Calculated properties

MgLu2CoO6 (space group R-3) by SevenNet-l3i5 (machine-learned potential) (remark: without LO-TO splitting) -> ω_max(Γ) 612 cm^-1
FeSb2 (space group I4/mcm, #140) by HSE06 hybrid DFT -> atomic volume 21.1 Å3/atom; vs lab value: FeSb2 (Pnnm): volume = 20.32 Å³/atom (diffraction)